cubic KZnF₃ by PBE0 → unit-cell parameter a 4.076 Å; vs measured: a = 4.056 Å
defect chalcopyrite HgIn₂Se₄ by SCAN → heat of formation -0.53 eV/atom
cubic Fe₂CoGa intermetallic in F4̄3m, no. 216 by optB86b-vdW → net magnetization 1.28 μ_B/atom; vs measured: Fe2CoGa (L2_1, Fm-3m): saturation moment per atom = 1.27 μB
zinc-blende CdTe by GGA-PBE → bulk modulus K 35 GPa; vs measured: bulk modulus = 42 GPa (zincblende, powder, high-pressure XRD)
half-Heusler ErPdBi by OFR2 → c33 147 GPa, c44 45.7 GPa, c66 45.7 GPa
B2 RuGa in Pm-3m by optB86b-vdW → unit-cell parameter a 3.010 Å; vs measured: a = 3.01 Å (CsCl type)
δ-MoN in P63mc by OFR2 → bulk modulus K 348 GPa; vs measured: bulk modulus = 345 GPa (powder, synchrotron X-ray diffraction in a diamond anvil cell)
scheelite-type BaMoO4 in I41/a by PET-MAD (a learned potential that was trained on r2SCAN), at its own relaxed structure and not DFT's → heat of formation -2.77 eV/atom; vs measured: formation enthalpy = -1547 kJ/mol, or -2.673 eV/atom (powder, 298.15 K, solution calorimetry)